{"formula": "trigonal In₂GeSTe₂", "sg": "P3m1", "case": "neutral vacancy on the Te sublattice (V_Te) (next to 6 In), 24-atom simulation cell", "xc": "TASK", "density of states within about 0.4 eV of the Fermi level [states/eV per atom]": 0.240}
{"formula": "Sc2WRh9", "sg": "P4/mmm", "case": "Ta substituting for Sc, 1 in 8", "xc": "BEEF-vdW", "density of states within about 0.4 eV of the Fermi level [states/eV per atom]": 0.863}
{"formula": "tetragonal MoGeSi", "sg": "P4/mmm", "xc": "SG4", "density of states within about 0.4 eV of the Fermi level [states/eV per atom]": 0.187}
{"formula": "monoclinic Zr₆Cu₂PN", "sg": "C2/m", "xc": "TM", "density of states within about 0.4 eV of the Fermi level [states/eV per atom]": 0.719}
{"formula": "HfTi3Ge4", "sg": "Pmmm", "xc": "r²SCAN", "density of states within about 0.4 eV of the Fermi level [states/eV per atom]": 0.479}
{"formula": "orthorhombic RhCo₅Ni₂", "sg": "Pmmn", "xc": "DFT-LDA", "density of states within about 0.4 eV of the Fermi level [states/eV per atom]": 1.135, "spin polarisation near the Fermi level [%]": -34.66, "largest spin moment on one atom [μB]": 1.684}
{"formula": "UNiAs2", "sg": "P4/nmm", "xc": "GGA-PBEsol", "density of states within about 0.4 eV of the Fermi level [states/eV per atom]": 1.513, "largest spin moment on one atom [μB]": 1.459}
{"formula": "monoclinic La₃Co₂Ni₄", "sg": "C2/m", "case": "Ba incorporated on the La sublattice (Ba_La) (site 2 of 2), 1 in every 9 substituted", "xc": "HSE03", "density of states within about 0.4 eV of the Fermi level [states/eV per atom]": 0.497}
{"formula": "monoclinic Cu₂HgSnS₂Te₂", "sg": "C2", "case": "Mg incorporated on the Cu sublattice (Mg_Cu), 1 in every 8 substituted", "xc": "GGA-PBEsol", "density of states within about 0.4 eV of the Fermi level [states/eV per atom]": 0.220}
{"formula": "Co3Ga", "sg": "Fm-3m", "xc": "WC", "density of states within about 0.4 eV of the Fermi level [states/eV per atom]": 1.225, "spin polarisation near the Fermi level [%]": -65.10, "largest spin moment on one atom [μB]": 1.671}
{"formula": "SrNbO3", "sg": "I4/mcm", "case": "neutral O interstitial, 30-atom cell", "xc": "optB88-vdW", "density of states within about 0.4 eV of the Fermi level [states/eV per atom]": 0.232}
{"formula": "trigonal Co₃Pd₂", "sg": "P3m1", "case": "Fe incorporated on the Co sublattice (Fe_Co) (site 6 of 6), 16.7% Fe substitution", "xc": "HSE", "remark": "doubtful: the cell isn't fully relaxed", "density of states within about 0.4 eV of the Fermi level [states/eV per atom]": 0.366, "spin polarisation near the Fermi level [%]": -37.74, "net spin moment of the cell [μB]": 15.39, "largest spin moment on one atom [μB]": 3.441}
{"formula": "Nb5V3C3N5", "sg": "P3m1", "case": "Hf substituting for Nb (site 1 of 5), 20% Hf", "xc": "GGA-PBEsol", "density of states within about 0.4 eV of the Fermi level [states/eV per atom]": 0.571}
{"formula": "triclinic Ru₂RhCo₃Al₆", "sg": "P1", "case": "Ga incorporated on the Co sublattice (Ga_Co) (site 1 of 3), 1 in every 9 substituted", "xc": "r²SCAN", "remark": "doubtful: the cells may be in different spin or electronic states, so their differences needn't come from the stated change", "density of states within about 0.4 eV of the Fermi level [states/eV per atom]": 0.267}
{"formula": "hexagonal BaPd₆Sb₄", "sg": "P-6m2", "case": "Sn incorporated on the Sb sublattice (Sn_Sb) (9-fold site), 1 in every 12 substituted", "xc": "r²SCAN", "density of states within about 0.4 eV of the Fermi level [states/eV per atom]": 0.468}
{"formula": "TiNiAl6", "sg": "C2", "xc": "HSE", "density of states within about 0.4 eV of the Fermi level [states/eV per atom]": 0.297}
{"formula": "tetragonal Pt₇Cu₅", "sg": "P4mm", "xc": "GGA-PBEsol", "density of states within about 0.4 eV of the Fermi level [states/eV per atom]": 1.000}
{"formula": "tetragonal Ca₃PdAg₂", "sg": "P4/mmm", "case": "neutral vacancy on the Ca sublattice (V_Ca) (14-fold site), 24-atom simulation cell", "xc": "DFT-LDA", "remark": "doubtful", "density of states within about 0.4 eV of the Fermi level [states/eV per atom]": 0.499}
{"formula": "orthorhombic LaIr₂Al₃", "sg": "Cmcm", "case": "neutral Al interstitial (Alᵢ), 24-atom simulation cell", "xc": "HSE", "density of states within about 0.4 eV of the Fermi level [states/eV per atom]": 0.334}
{"formula": "tetragonal Nb₂Pt₉Au", "sg": "P4/mmm", "case": "neutral vacancy on the Nb sublattice (V_Nb), 24-atom simulation cell", "xc": "r2SCAN+SOC", "density of states within about 0.4 eV of the Fermi level [states/eV per atom]": 0.732}
{"formula": "cubic ScTiIrNi", "sg": "F-43m", "xc": "HISS", "density of states within about 0.4 eV of the Fermi level [states/eV per atom]": 0.504}
{"formula": "tetragonal SrRu₂GeP", "sg": "I4mm", "case": "neutral O interstitial (Oᵢ), 25-atom simulation cell", "xc": "HSE", "density of states within about 0.4 eV of the Fermi level [states/eV per atom]": 0.268}
{"formula": "monoclinic Nb₃MoCo₈", "sg": "Cm", "case": "neutral vacancy on the Co sublattice (V_Co) (site 2 of 6), 36-atom simulation cell", "xc": "HSE", "density of states within about 0.4 eV of the Fermi level [states/eV per atom]": 0.762}
{"formula": "full-Heusler Co₂FeAl", "xc": "r2SCAN+rVV10", "density of states within about 0.4 eV of the Fermi level [states/eV per atom]": 0.363, "spin polarisation near the Fermi level [%]": 0.82, "largest spin moment on one atom [μB]": 2.941, "experimental value": "CoFe0.5Al0.5 (Pm-3m): ordered moment 2.68 μB (film, 10 nm, for Fe, 300 K, XMCD sum rules)"}